First-principles data

SnCuAg [I4mm, no. 107], under 16 GPa
functional: r²SCAN
volume: 15.6 Å³/atom

TiSn3S4Se4 [P3m1]
functional: SevenNet-0+D3(BJ) (machine-learned potential)
volume: 22.7 Å³/atom

Al$_3$In$_3$N$_2$Sb$_4$ [P3m1, no. 156]
functional: PBEsol
volume: 24.8 Å³/atom

B1 PbTe
functional: rev-vdW-DF2
volume: 34.7 Å³/atom
observed: volume 33.61 Å³/atom (298 K, diffraction)